Relaxed structures from a DFT study of Be on Ti's site in BaTiO3 (P4mm)

They can include metastable forms and reference structures, such as a clean host or a free molecule. Learned potentials proposed many of the starting structures, and made any amorphous part.

A periodic cell (Ba12BeO36Ti11, charge -2), relaxed in r2SCAN with forces of up to 0.19 eV/Å left:
60
Lattice="-3.972 -7.944 -4.1134 3.972 -7.944 4.1134 -7.944 3.972 4.1134" pbc="T T T"
Ti -5.906 -5.964 -2.159
O -2.046 -7.931 -2.116
O -3.944 -6.019 -2.1
O -1.967 -11.883 -2.001
O -3.948 -9.932 -2.004
O -5.935 -7.928 -1.987
O -7.92 -5.936 -1.991
Ba -3.904 -4.022 -0.076
Ba -3.958 -11.883 0.011
Ba -7.916 -7.936 -0.009
Ba -3.951 -7.926 -0.008
Ba -7.944 -3.942 0.002
O -1.987 -13.89 0.111
O -1.981 -9.889 0.123
O -9.944 -5.981 0.084
O -5.909 -5.954 0.121
O -5.879 -2.001 0.076
O -1.989 -1.976 0.138
O -5.928 -9.909 0.151
O -1.999 -5.965 0.277
Be -10.394 -2.459 1.546
Ti -9.979 -5.943 1.936
Ti -5.967 -2.004 1.949
Ti -1.98 -9.902 1.998
Ti -5.961 -5.944 1.993
Ti -2.013 -2.001 1.997
O -5.94 -11.919 2.109
O -1.938 -11.919 2.113
O 1.975 -11.729 2.085
O -7.938 -9.912 2.095
Ti -5.981 -9.941 2.058
O -3.946 -9.929 2.143
O -0.008 -9.87 2.089
O -5.949 -7.928 2.144
O 1.985 -7.871 2.099
Ti -2.025 -5.966 2.057
O -7.928 -5.92 2.086
O 0.028 -5.93 2.141
O -5.887 -3.979 2.11
O -7.755 -1.99 2.091
O -3.9 -1.973 2.146
O -5.901 0.023 2.106
O -1.985 -7.948 2.181
O -3.965 -5.97 2.186
O -1.967 -3.95 2.168
Ba -8.019 -3.899 4.029
Ba -8.026 -0.06 4.016
Ba -7.935 -7.95 4.114
Ba 0.015 -7.941 4.106
Ba -3.955 -3.95 4.109
O -6.033 -10.005 4.153
Ba -4.035 -8.021 4.178
O -1.957 -5.957 4.243
O -5.981 -5.898 4.169
O -5.942 -1.959 4.221
Ti -5.986 -5.972 6.036
Ti -1.961 -5.975 6.092
Ti -5.996 -1.977 6.07
O -3.952 -5.928 6.186
Ba -4.051 -4.037 8.119

A periodic cell (Ba12BeO36Ti11), relaxed in r2SCAN with forces of up to 0.12 eV/Å left:
60
Lattice="-3.972 -7.944 -4.1134 3.972 -7.944 4.1134 -7.944 3.972 4.1134" pbc="T T T"
Ti -6.205 -5.955 -2.078
O -2.007 -11.899 -2.001
O -3.946 -9.909 -1.99
O -5.904 -7.873 -1.957
O -1.98 -7.932 -2.047
O -2.802 -6.688 -2.023
O -7.99 -5.933 -1.994
Ba -0.091 -7.884 -0.061
Ba -4.015 -11.883 0.012
Ba -3.958 -7.947 0.03
O -5.924 -5.916 0.038
Ba -3.931 -3.985 0
Ba -0.098 -4.009 -0.04
Ba -8.016 -3.934 0.003
O -5.959 -9.896 0.104
O -1.96 -9.945 0.11
O -5.944 -1.994 0.085
O -1.931 -13.903 0.195
O -1.989 -1.993 0.161
O -1.959 -5.912 0.342
Be -9.626 -1.617 1.555
Ti -6.008 -5.957 1.941
Ti -6.084 -1.987 1.921
Ti -2.011 -9.918 1.973
O -5.969 -7.846 2.04
Ti -10.019 -6.066 1.951
Ti -2.051 -1.982 2.043
O -7.99 -1.899 1.962
O -1.862 -11.991 2.134
O -5.995 -11.901 2.122
Ti -6.02 -9.957 2.067
O -3.903 -9.969 2.066
O -7.955 -9.903 2.097
O 0.026 -9.929 2.114
O -1.971 -7.978 2.146
O 1.979 -7.923 2.112
O -7.969 -5.898 2.061
O -4.004 -5.905 2.14
Ti -2.019 -5.921 2.081
O -5.993 -3.909 2.094
O -3.956 -1.952 2.113
O -5.972 0.022 2.109
O 0.028 -5.949 2.218
O -1.978 -3.932 2.198
O -5.867 -9.784 3.995
Ba -3.97 -7.893 4.006
Ba -0.014 -7.977 4.103
Ba 3.942 -7.95 4.114
Ba -7.971 -7.946 4.06
Ba -4.025 -3.931 4.1
Ba -4.013 -0.04 4.121
O -6.007 -5.918 4.191
O -6.032 -1.975 4.238
O -6.003 1.951 4.192
O -2.011 -5.946 4.274
Ti -6.041 -6.029 6.023
O -6.009 -7.974 6.09
Ti -2.13 -5.99 6.122
Ti -6.027 -2.055 6.09
O -4.011 -5.969 6.212

A periodic cell (Ba12BeO36Ti11, charge +2), relaxed in r2SCAN with forces of up to 0.24 eV/Å left:
60
Lattice="-3.972 -7.944 -4.1134 3.972 -7.944 4.1134 -7.944 3.972 4.1134" pbc="T T T"
O -2.448 -5.418 -2.53
Ti -6.139 -5.949 -2.199
O -3.925 -9.901 -2.063
O -5.891 -7.855 -2.064
O -3.794 -5.834 -2.105
O -2.051 -4.096 -1.995
Ba -3.958 -7.927 -0.09
O -1.87 -6.091 0.029
Ba -7.955 -3.972 -0.024
Ba -3.993 -3.985 -0.025
O -1.964 -1.993 0.016
O -1.993 -13.866 0.07
O -2.006 -9.933 0.124
O -5.944 -5.96 0.053
O -9.923 -5.925 0.068
O -5.985 -1.995 0.112
Ti -5.98 -9.928 1.75
Ti -5.991 -5.969 1.913
Ti -2.002 -6.048 1.905
Ti -9.971 -5.897 1.911
Ti -2.022 -2.032 1.882
Ti -2.036 -9.971 1.958
O -3.909 -5.978 2.032
O -1.957 -3.951 2.019
Ti -6.011 -2.01 1.954
O -3.92 -1.965 2.048
O -3.981 -13.886 2.058
O -5.963 -11.867 2.115
O -1.993 -11.908 2.102
O -7.866 -9.918 2.138
O -4.009 -9.931 2.131
O 0.014 -9.935 2.1
O -5.929 -7.989 2.112
O 2.018 -7.96 2.092
O -9.911 -7.942 2.068
O -1.979 -7.944 2.119
O -7.884 -5.981 2.061
O 0.042 -5.97 2.091
O -9.827 -3.984 2.114
O -5.91 -3.996 2.088
O -7.912 -2.083 2.139
O -5.969 0.008 2.09
Be -9.428 -2.478 2.549
Ba -8.002 -7.876 4.027
Ba -3.983 -3.991 4.024
Ba -0.023 -3.974 4.02
Ba -4.003 0.013 4.04
Ba -7.949 -11.877 4.095
Ba -4.001 -7.945 4.091
Ba -0.047 -7.95 4.079
Ba -7.853 -4.072 4.147
O -1.982 -1.975 4.079
Ba -7.942 -0.025 4.07
O -5.933 -5.989 4.232
O -2.018 -5.949 4.216
O -5.917 -1.993 4.226
Ti -2.092 -5.967 6.058
Ti -6.006 -5.819 6.089
Ti -5.986 -1.903 6.069
O -3.99 -5.999 6.216

A periodic cell (Ba12BeO36Ti11, charge +1, atomic moments summing to 0.9 μB), relaxed in r2SCAN with forces of up to 0.38 eV/Å left:
60
Lattice="-3.972 -7.944 -4.1134 3.972 -7.944 4.1134 -7.944 3.972 4.1134" pbc="T T T"
Ti -2.072 -10.1 -2.135
Ti -6.216 -5.956 -2.082
O -2.014 -11.919 -1.997
O -3.94 -9.894 -1.978
O -5.881 -7.871 -1.959
O -2.647 -6.704 -2.024
O -8 -5.937 -1.993
Ba -0.056 -7.896 -0.028
O -5.933 -5.922 0.043
Ba -3.946 -3.97 0
Ba -0.101 -4.013 -0.041
Ba -7.994 -3.931 -0.011
O -5.972 -9.909 0.132
O -1.975 -9.926 0.088
Ba -4.012 -7.973 0.071
O -9.978 -5.951 0.125
O -5.941 -1.985 0.084
O -1.94 -13.908 0.193
O -1.991 -1.986 0.151
O -2.014 -5.944 0.29
Be -9.517 -1.533 1.561
Ti -6.023 -5.956 1.948
Ti -6.057 -1.985 1.921
Ti -6.047 -9.969 2.042
Ti -2.019 -9.914 1.965
Ti -2.034 -5.922 2.047
Ti -2.046 -1.984 2.012
O -7.963 -1.884 1.974
O -1.887 -11.983 2.129
O -5.997 -11.896 2.133
O -3.919 -9.957 2.083
O -7.963 -9.914 2.109
O 0.018 -9.933 2.101
O -1.976 -7.974 2.132
O -5.979 -7.86 2.06
O 1.967 -7.929 2.106
O -7.98 -5.897 2.078
O -4.009 -5.91 2.131
O -9.881 -3.909 2.088
O -5.994 -3.909 2.091
O -3.948 -1.944 2.109
O -5.971 0.034 2.123
O 0.012 -5.952 2.183
O -1.976 -3.934 2.169
Ba -3.962 -7.886 3.993
O -5.902 -9.803 4.077
Ba -0.028 -7.971 4.095
Ba 3.903 -7.977 4.066
Ba -7.963 -7.949 4.072
Ba -0.061 -3.953 4.123
Ba -4.022 -3.939 4.083
Ba -4.016 -0.036 4.118
O -6.001 -5.921 4.19
O -6.023 -1.979 4.241
O -2.02 -5.945 4.261
Ti -6.042 -6.027 6.019
O -5.992 -7.968 6.114
Ti -2.131 -5.993 6.105
Ti -6.036 -2.065 6.085
O -4.011 -5.963 6.215

A periodic cell (Ba12BeO36Ti11, charge +1, atomic moments summing to 0.9 μB), relaxed in r2SCAN with forces of up to 0.30 eV/Å left:
60
Lattice="-3.972 -7.944 -4.1134 3.972 -7.944 4.1134 -7.944 3.972 4.1134" pbc="T T T"
O -2.717 -5.808 -2.645
Ti -6.129 -5.955 -2.183
O -1.958 -11.898 -2.023
O -3.933 -9.904 -2.048
O -5.928 -7.898 -2.029
O -3.915 -6.022 -1.996
Ba -3.938 -3.982 -0.076
Ba -3.949 -7.959 -0.041
O -1.891 -6.055 0.011
Ba -7.953 -3.984 -0.011
O -1.976 -13.874 0.098
O -2.005 -9.956 0.14
O -5.929 -5.969 0.061
O -9.918 -5.93 0.076
O -5.977 -1.99 0.098
O -1.966 -1.918 0.068
Ti -5.979 -9.939 1.767
Ti -5.979 -5.977 1.933
Ti -2 -5.991 1.898
Ti -9.972 -5.945 1.928
Ti -6.016 -2.028 1.945
Ti -2.028 -1.98 1.9
Ti -2.026 -9.946 1.975
O -3.905 -5.962 2.028
O -1.962 -3.964 2.016
O -3.982 -13.882 2.069
O -1.961 -11.934 2.113
O -5.928 -11.836 2.135
O -7.852 -9.9 2.128
O -3.988 -9.933 2.145
O 0.002 -9.904 2.088
O -5.907 -7.984 2.123
O -1.982 -7.936 2.102
O 2.026 -7.867 2.1
O -7.861 -5.996 2.064
O 0.032 -5.947 2.078
O -5.916 -3.967 2.067
O -7.949 -2.062 2.091
O -3.94 -1.967 2.054
O -5.974 0.028 2.078
O -9.792 -4.04 2.176
Be -9.478 -2.458 2.511
Ba -7.976 -7.889 4.045
Ba -3.983 -3.987 4.026
Ba -0.01 -3.978 4.016
Ba -7.955 -0.001 4.047
Ba -4.008 -7.943 4.118
Ba -0.034 -7.946 4.054
Ba -7.863 -4.058 4.149
O -1.976 -1.985 4.096
Ba -4.007 0.011 4.059
O -5.924 -5.929 4.161
O -1.997 -5.933 4.198
O -5.931 -1.974 4.192
Ti -2.067 -5.967 6.047
Ti -5.99 -1.983 6.049
Ti -5.99 -5.95 6.056
O -5.882 -7.738 6.223
O -3.929 -5.871 6.195
Ba -3.984 -3.964 8.174

A periodic cell (Ba26BeO78Ti25, charge -2), relaxed in r2SCAN with forces of up to 0.10 eV/Å left:
130
Lattice="11.9159 3.972 0 0 11.9159 -4.1134 3.972 0 12.3402" pbc="T T T"
O 6.002 13.894 -4.039
Ti 1.952 9.966 -2.183
Ti 5.946 9.942 -2.147
Ti 9.924 9.923 -2.136
O 1.909 11.926 -2.119
Ti 9.903 13.893 -2.147
O 5.94 7.945 -1.986
O 1.983 7.957 -2.015
O 7.951 9.909 -1.994
O 11.911 9.925 -1.99
O 3.961 9.96 -2.011
O 6.01 11.888 -2.005
O 9.937 11.904 -1.987
O 8.007 13.896 -1.977
O 11.918 13.89 -2.01
Ba 3.914 11.988 -0.086
O 1.895 1.895 0.037
Ba 7.926 3.965 -0.022
Ba 7.937 7.947 -0.013
Ba 11.95 7.917 0.015
Ba 3.957 7.968 -0.028
Ba 7.942 11.92 -0.012
Ba 11.918 11.936 -0.022
Ba 3.889 3.898 0.059
O 9.906 5.947 0.087
O 1.981 6.015 0.071
O 5.95 5.961 0.106
O 5.95 9.949 0.11
O 9.927 9.934 0.116
O 1.982 9.98 0.102
O 9.938 13.918 0.124
Be 1.499 1.503 1.532
Ti 5.938 1.983 1.948
Ti 9.96 5.937 1.931
Ti 1.984 5.958 1.944
Ti 5.952 5.956 1.95
O 11.922 5.89 1.998
Ti 1.981 9.944 1.958
Ti 5.945 9.939 1.954
Ti 9.94 9.936 1.959
Ti 9.923 13.915 1.967
O 4.16 1.98 2.107
O 6 4.001 2.1
O 9.929 3.969 2.1
O 1.979 4.177 2.104
O 4 6.012 2.099
O 7.96 5.975 2.102
O 9.96 7.939 2.102
O 1.986 8.029 2.12
O 5.971 7.965 2.103
O 7.949 9.938 2.11
O 3.981 9.956 2.108
O 11.886 9.996 2.105
O 5.965 11.924 2.119
O 9.913 11.936 2.115
O 11.904 13.929 2.114
Ba 3.914 3.919 4.019
Ba 11.978 7.894 4.022
Ba 7.944 3.979 4.086
Ba 11.943 4.005 4.069
Ba 3.968 7.947 4.082
Ba 7.952 7.937 4.072
Ba 3.977 11.919 4.1
Ba 7.932 11.928 4.099
Ba 11.904 11.924 4.084
O 5.948 5.95 4.225
O 9.954 5.959 4.226
O 5.959 9.917 4.22
O 9.933 9.92 4.226
O 13.898 9.958 4.244
O 13.893 13.898 4.231
O 5.98 1.992 4.254
O 9.92 13.908 4.25
O 1.972 1.986 4.378
Ti 5.946 1.987 6.093
Ti 5.945 5.943 6.065
Ti 9.933 5.961 6.077
Ti 13.895 5.955 6.147
Ti 5.963 9.913 6.068
Ti 9.932 9.922 6.067
Ti 13.897 9.912 6.076
Ti 9.905 13.898 6.109
Ti 13.874 13.874 6.063
O 7.948 2.002 6.24
O 5.956 3.978 6.235
O 9.92 3.985 6.233
O 3.971 5.96 6.228
O 7.94 5.959 6.216
O 5.956 7.931 6.218
O 9.921 7.945 6.23
O 3.964 9.904 6.203
O 7.942 9.921 6.218
O 11.91 9.927 6.228
O 5.946 11.879 6.206
O 9.924 11.905 6.225
O 13.892 11.914 6.236
O 11.916 13.892 6.215
O 3.99 1.995 6.263
O 13.898 3.975 6.283
O 11.885 5.966 6.273
O 13.898 7.969 6.264
Ba 15.807 15.801 8.109
Ba 3.985 3.967 8.229
Ba 7.92 3.964 8.226
Ba 11.894 3.972 8.222
Ba 3.968 7.925 8.206
Ba 7.931 7.937 8.206
Ba 11.895 7.943 8.222
Ba 7.909 11.942 8.232
Ba 11.912 11.905 8.207
O 5.945 9.907 8.31
O 9.925 9.921 8.348
O 13.889 13.878 8.34
O 5.956 1.98 8.386
O 5.954 5.954 8.363
O 9.904 5.957 8.367
O 13.882 5.969 8.367
O 13.9 9.928 8.361
Ti 5.947 5.967 10.225
Ti 9.898 5.95 10.216
Ti 13.881 5.962 10.209
O 3.94 1.969 10.326
Ti 5.928 1.966 10.281
O 13.876 3.96 10.329
O 11.899 5.958 10.349
O 7.943 1.975 10.364
O 5.949 3.97 10.365
O 9.915 3.969 10.356
O 7.935 5.952 10.359
O 13.902 7.938 10.357

A periodic cell (Ba26BeO78Ti25), relaxed in r2SCAN:
130
Lattice="11.9159 3.972 0 0 11.9159 -4.1134 3.972 0 12.3402" pbc="T T T"
Ti 1.928 9.818 -2.18
Ti 5.92 9.94 -2.163
Ti 9.906 9.91 -2.152
Ti 9.88 13.876 -2.147
O 1.971 7.961 -2.027
O 5.933 7.96 -2.015
O 7.924 9.943 -2.001
O 11.909 9.925 -2.01
O 3.932 9.978 -2.011
O 1.994 11.926 -2.044
O 5.933 11.94 -2.015
O 9.928 11.921 -1.996
O 7.987 13.927 -2.014
O 11.934 13.901 -2.003
O 2.108 2.103 -0.135
Ba 4.003 4.008 -0.132
Ba 11.905 7.921 -0.054
Ba 3.907 11.967 -0.055
Ba 7.918 3.945 -0.049
Ba 3.943 7.949 -0.047
Ba 7.907 7.951 -0.045
Ba 7.902 11.927 -0.034
Ba 11.894 11.899 -0.027
O 5.968 1.983 0.082
O 1.975 5.966 0.07
O 5.939 5.962 0.112
O 1.98 9.916 0.125
O 5.936 9.925 0.109
O 9.923 9.899 0.118
O 9.936 13.887 0.113
O 9.971 5.94 0.167
Be 2.313 2.336 1.539
Ti 5.838 1.999 1.921
Ti 1.92 5.872 1.905
O 3.945 2.048 1.959
O 1.962 3.921 1.959
Ti 9.69 5.927 2.014
Ti 5.827 5.952 1.955
Ti 1.968 9.882 1.969
Ti 5.904 9.928 1.951
Ti 9.891 9.928 1.959
Ti 9.918 13.901 1.956
O 1.186 1.258 2.071
O 5.956 3.967 2.096
O 9.998 4.021 2.14
O 3.953 5.923 2.092
O 7.907 5.947 2.101
O 10.047 7.838 2.132
O 1.991 7.926 2.102
O 5.934 7.913 2.106
O 3.979 9.913 2.108
O 7.972 9.857 2.101
O 11.936 9.898 2.096
O 5.97 11.874 2.109
O 9.933 11.862 2.097
O 7.963 13.878 2.093
O 11.914 13.874 2.106
O 13.898 15.849 2.169
Ba 3.914 3.901 4.071
Ba 7.896 3.917 4.108
Ba 11.956 3.948 4.122
Ba 3.939 7.92 4.088
Ba 7.918 7.94 4.103
Ba 11.977 7.879 4.088
Ba 3.98 11.894 4.123
Ba 7.925 11.904 4.082
Ba 11.924 11.884 4.076
O 5.912 1.971 4.248
O 5.935 5.932 4.2
O 9.984 5.934 4.164
O 5.952 9.906 4.222
O 9.941 9.895 4.205
O 13.894 9.872 4.226
O 9.956 13.878 4.192
O 13.901 13.874 4.241
O 2.009 2.008 4.447
Ti 5.929 5.926 6.05
Ti 9.925 9.908 6.042
Ti 9.915 13.868 6.04
Ti 5.92 1.966 6.136
Ti 9.934 5.943 6.057
Ti 5.938 9.891 6.072
Ti 13.888 9.882 6.074
Ti 13.882 13.868 6.082
O 5.956 3.963 6.213
O 9.932 3.954 6.203
O 3.971 5.944 6.211
O 7.955 5.939 6.176
Ti 13.89 5.915 6.192
O 5.956 7.922 6.195
O 9.925 7.924 6.197
O 3.978 9.915 6.222
O 7.946 9.912 6.2
O 11.905 9.908 6.209
O 5.96 11.905 6.207
O 9.936 11.9 6.198
O 13.897 11.903 6.228
O 11.928 13.891 6.218
O 3.993 1.96 6.3
O 11.875 5.943 6.267
O 13.896 7.966 6.302
Ba 3.979 3.948 8.222
Ba 7.931 3.944 8.178
Ba 11.908 3.942 8.217
Ba 3.944 7.919 8.188
Ba 7.937 7.924 8.172
Ba 11.899 7.946 8.216
Ba 3.984 11.904 8.213
Ba 7.909 11.911 8.191
Ba 11.894 11.907 8.199
O 5.975 1.974 8.305
O 5.949 5.972 8.303
O 9.921 5.958 8.323
O 5.947 9.887 8.305
O 9.912 9.93 8.34
O 13.906 13.905 8.344
O 13.883 5.95 8.385
O 13.885 9.933 8.355
Ti 5.943 5.898 10.149
Ti 13.898 5.933 10.218
Ti 9.926 5.956 10.16
Ti 5.959 1.944 10.28
O 3.963 1.987 10.33
O 7.995 1.976 10.258
O 5.961 4.017 10.255
O 9.939 3.978 10.3
O 7.936 5.98 10.302
O 13.898 3.971 10.352
O 11.899 5.966 10.355
O 13.884 7.947 10.351

A periodic cell (Ba26BeO78Ti25, charge +2), relaxed in r2SCAN with forces of up to 0.11 eV/Å left:
130
Lattice="11.9159 3.972 0 0 11.9159 -4.1134 3.972 0 12.3402" pbc="T T T"
Ti 5.967 9.919 -2.176
Ti 9.919 9.93 -2.183
Ti 9.916 13.906 -2.155
Ti 1.997 9.972 -2.15
O 2.002 7.933 -2.003
O 5.98 7.93 -2.011
O 4.02 9.905 -2.003
O 7.97 9.921 -2.015
O 11.92 9.933 -2.011
O 2.1 11.898 -1.96
O 6.012 11.896 -2
O 9.944 11.936 -2.02
O 7.982 13.934 -2.003
O 11.949 13.928 -2.005
Ba 11.848 8.01 -0.067
Ba 11.899 11.949 -0.059
Ba 3.958 3.977 -0.006
Ba 7.92 3.962 -0.029
Ba 11.904 3.988 0.007
Ba 3.983 7.956 -0.046
Ba 7.922 7.956 -0.046
Ba 7.966 11.909 -0.03
O 5.946 1.984 0.135
O 5.924 5.949 0.138
O 1.975 5.974 0.131
O 9.912 5.981 0.117
O 2.004 9.93 0.136
O 9.929 9.936 0.132
Ba 4.103 11.801 0.068
O 9.945 13.914 0.111
O 5.995 9.898 0.153
O 1.51 2.508 1.617
Ti 9.931 13.915 1.945
Ti 5.929 1.96 1.978
Ti 5.858 5.945 1.972
Ti 9.748 5.991 1.956
Ti 1.922 6.127 1.964
Ti 5.975 9.909 1.995
Ti 9.912 9.943 1.973
Ti 1.98 9.994 1.966
O 1.91 3.84 2.103
O 5.943 3.975 2.122
O 9.997 4.047 2.112
O 3.922 5.907 2.118
O 7.931 5.962 2.097
O 12.087 6.072 2.055
O 1.98 7.946 2.11
O 5.941 7.921 2.142
O 9.931 7.942 2.121
O 3.979 9.915 2.134
O 7.954 9.915 2.14
O 11.924 9.936 2.121
O 2.008 11.91 2.127
O 5.981 11.905 2.12
O 9.938 11.921 2.115
O 11.933 13.906 2.117
O 4.007 1.89 2.159
Be 2.504 1.482 2.576
Ba 3.975 3.949 4.092
Ba 7.945 3.965 4.09
Ba 11.934 3.984 4.069
Ba 3.976 7.959 4.12
Ba 7.932 7.958 4.123
Ba 11.908 7.954 4.122
Ba 3.97 11.901 4.103
Ba 7.967 11.907 4.093
Ba 11.894 11.944 4.119
O 2.116 1.861 4.17
O 5.984 1.973 4.222
O 5.955 5.959 4.224
O 9.959 5.971 4.187
O 9.939 9.935 4.239
O 13.9 9.911 4.189
O 13.905 13.907 4.241
O 5.966 9.954 4.264
O 9.908 13.914 4.261
Ti 13.94 5.946 6.043
Ti 9.933 5.962 6.047
Ti 5.979 1.983 6.058
Ti 5.95 5.949 6.063
Ti 5.958 9.93 6.107
Ti 9.932 9.936 6.082
Ti 13.9 9.936 6.053
Ti 9.927 13.912 6.096
Ti 13.902 13.915 6.084
O 3.992 1.971 6.223
O 7.965 1.994 6.216
O 5.967 3.975 6.207
O 9.948 3.982 6.211
O 11.961 5.949 6.174
O 3.978 5.959 6.21
O 7.966 5.96 6.198
O 9.948 7.938 6.218
O 13.924 7.918 6.173
O 5.962 7.955 6.234
O 3.981 9.948 6.241
O 7.955 9.938 6.235
O 11.936 9.927 6.214
O 9.932 11.921 6.236
O 13.911 11.911 6.211
O 11.913 13.911 6.234
O 5.967 11.975 6.293
Ba 3.959 3.992 8.182
Ba 7.966 4 8.189
Ba 11.914 3.982 8.204
Ba 7.947 7.938 8.199
Ba 11.929 7.929 8.183
Ba 3.98 7.953 8.207
Ba 7.97 11.9 8.222
Ba 11.928 11.923 8.201
O 5.969 1.994 8.256
O 9.943 5.952 8.337
O 9.941 9.931 8.327
O 13.909 9.925 8.32
O 5.976 9.951 8.347
O 13.923 13.933 8.345
O 5.965 5.937 8.354
O 13.933 5.953 8.352
Ti 5.955 1.998 10.039
Ti 5.954 5.989 10.191
Ti 9.921 5.96 10.176
Ti 13.884 5.956 10.194
O 13.917 3.979 10.349
O 7.952 5.947 10.342
O 11.933 5.949 10.337
O 13.912 7.949 10.325
O 4.029 1.991 10.397
O 7.897 1.99 10.407
O 5.959 3.925 10.401
O 9.921 3.973 10.357

A periodic cell (Ba26BeO78Ti25, charge +1, atomic moments summing to 0.9 μB), relaxed in r2SCAN:
130
Lattice="11.9159 3.972 0 0 11.9159 -4.1134 3.972 0 12.3402" pbc="T T T"
Ti 5.939 9.946 -2.162
Ti 9.922 9.921 -2.159
Ti 1.949 9.765 -2.136
Ti 9.898 13.889 -2.141
O 1.981 7.945 -2.021
O 5.95 7.973 -2.017
O 11.922 9.932 -2.011
O 3.948 9.987 -1.996
O 7.943 9.954 -2.005
O 9.947 11.937 -2
O 2.057 11.987 -2.015
O 5.95 11.958 -2.017
O 7.989 13.949 -2.01
O 11.955 13.926 -1.987
Ba 4.034 4.029 -0.148
Ba 7.934 3.959 -0.056
Ba 11.92 7.934 -0.056
O 2.083 2.107 -0.047
Ba 3.97 7.956 -0.035
Ba 7.926 7.963 -0.05
Ba 7.928 11.928 -0.036
Ba 11.898 11.898 -0.013
Ba 3.966 11.967 -0.02
O 5.993 2.001 0.078
O 1.991 5.973 0.074
O 5.953 5.978 0.111
O 1.995 9.947 0.09
O 5.956 9.94 0.111
O 9.933 9.91 0.125
O 9.936 13.898 0.121
O 9.992 5.953 0.182
Be 2.436 2.443 1.542
Ti 5.886 2.006 1.914
Ti 1.949 5.902 1.907
O 3.984 2.088 1.968
O 1.99 3.949 1.987
Ti 9.695 5.947 2.021
Ti 5.843 5.953 1.953
Ti 1.993 9.911 1.959
Ti 5.939 9.926 1.951
Ti 9.919 9.93 1.964
Ti 9.922 13.892 1.969
O 1.359 1.245 2.082
O 5.975 4 2.095
O 10.028 4.042 2.146
O 3.963 5.945 2.09
O 7.909 5.967 2.103
O 1.997 7.944 2.084
O 5.948 7.942 2.107
O 10.049 7.866 2.136
O 3.983 9.93 2.097
O 7.972 9.882 2.107
O 11.937 9.912 2.096
O 5.976 11.903 2.106
O 9.938 11.885 2.104
O 7.958 13.893 2.103
O 11.922 13.892 2.096
O 13.906 15.858 2.157
Ba 3.932 3.925 4.071
Ba 7.912 3.94 4.117
Ba 3.953 7.937 4.081
Ba 11.976 7.923 4.103
Ba 7.927 7.96 4.111
Ba 3.986 11.909 4.101
Ba 7.936 11.915 4.086
Ba 11.934 11.905 4.075
O 5.935 1.991 4.236
Ba 11.914 3.939 4.176
O 5.944 5.954 4.211
O 9.995 5.959 4.161
O 5.958 9.926 4.226
O 9.946 9.914 4.213
O 13.909 9.899 4.221
O 9.951 13.891 4.198
O 13.913 13.889 4.224
O 1.974 1.986 4.4
Ti 9.927 13.885 6.045
Ti 5.941 1.979 6.095
Ti 5.94 5.941 6.055
Ti 9.942 5.965 6.061
Ti 5.955 9.908 6.065
Ti 9.936 9.931 6.051
Ti 13.902 9.908 6.066
Ti 13.893 13.887 6.061
O 5.965 3.974 6.217
O 9.936 3.971 6.203
Ti 13.899 5.941 6.164
O 3.979 5.955 6.21
O 7.963 5.957 6.181
O 5.961 7.945 6.213
O 9.934 7.941 6.199
O 3.983 9.933 6.223
O 7.95 9.928 6.209
O 11.917 9.922 6.206
O 5.968 11.914 6.226
O 9.943 11.914 6.205
O 13.907 11.913 6.221
O 11.939 13.903 6.21
O 3.995 1.978 6.268
O 11.888 5.958 6.265
O 13.906 7.964 6.273
Ba 3.983 3.961 8.202
Ba 7.943 3.959 8.179
Ba 11.913 3.959 8.209
Ba 3.949 7.926 8.174
Ba 7.949 7.939 8.173
Ba 11.912 7.962 8.208
Ba 3.955 11.891 8.168
Ba 7.942 11.927 8.186
Ba 11.915 11.919 8.195
O 5.973 1.983 8.347
O 5.959 5.972 8.313
O 9.933 5.975 8.318
O 9.923 9.944 8.342
O 13.9 9.94 8.35
O 13.897 5.959 8.372
O 5.956 9.94 8.36
O 13.917 13.919 8.355
Ti 5.952 1.948 10.244
Ti 5.951 5.887 10.153
Ti 9.929 5.973 10.153
Ti 13.894 5.954 10.2
O 3.976 1.992 10.335
O 7.993 1.991 10.294
O 5.972 4.011 10.278
O 9.954 3.992 10.297
O 13.907 3.978 10.344
O 7.951 5.989 10.302
O 11.92 5.978 10.35
O 13.901 7.954 10.343

A periodic cell (Ba12BeO36Ti11, charge -2), relaxed in r2SCAN with forces of up to 0.28 eV/Å left:
60
Lattice="-3.972 -7.944 -4.1134 3.972 -7.944 4.1134 -7.944 3.972 4.1134" pbc="T T T"
Ti -5.869 -5.947 -2.148
O -4.019 -5.923 -2.066
O -2 -8.123 -2.033
O -5.948 -7.947 -1.997
O -7.999 -5.955 -1.99
Ba -3.931 -7.907 -0.069
Ba -0.099 -7.901 -0.084
Ba -3.956 -4.001 -0.05
Ba -0.075 -4.009 -0.064
Ba -8.003 -3.94 0.012
O -2.012 -13.909 0.103
O -1.997 -9.951 0.122
O -5.95 -9.91 0.136
O -5.952 -5.948 0.088
O -5.944 -1.995 0.088
O -1.995 -2.011 0.12
O -2.002 -5.945 0.25
Be -9.912 -1.552 1.571
Ti -5.992 -5.964 1.946
Ti -9.993 -5.943 1.942
Ti -6.07 -1.999 1.944
Ti -5.983 -9.923 2.031
Ti -2.006 -9.931 1.982
Ti -2.021 -5.95 2.027
Ti -2.036 -1.997 1.982
O -7.937 -1.949 2.028
O -5.977 -11.899 2.13
O -2.011 -11.915 2.118
O -7.951 -9.931 2.087
O -3.962 -9.921 2.105
O -0.009 -9.938 2.101
O -1.988 -7.961 2.142
O 1.975 -7.962 2.108
O -5.95 -7.91 2.093
O -7.926 -6 2.076
O 0 -5.976 2.142
O -3.992 -5.945 2.141
O -5.979 -3.957 2.105
O 1.973 -4.043 2.108
O -3.946 -1.987 2.117
O -0.014 -2.04 2.104
O -5.967 -0.002 2.103
O -1.992 -3.968 2.162
Ba -7.927 -11.874 4.123
O -5.969 -9.855 4.14
Ba 0.003 -7.957 4.111
Ba -7.981 -7.935 4.065
Ba -3.963 -7.925 4.065
Ba -3.987 -3.952 4.099
Ba -0.02 -3.97 4.124
Ba -3.976 -0.015 4.076
O -1.999 -5.955 4.246
O -5.99 -5.926 4.194
O -6.002 -1.999 4.208
O -5.999 1.932 4.172
Ti -5.967 -5.958 6.043
O -5.971 -7.955 6.117
Ti -1.955 -5.976 6.111
Ti -6.014 -1.978 6.078
O -4.015 -5.961 6.212
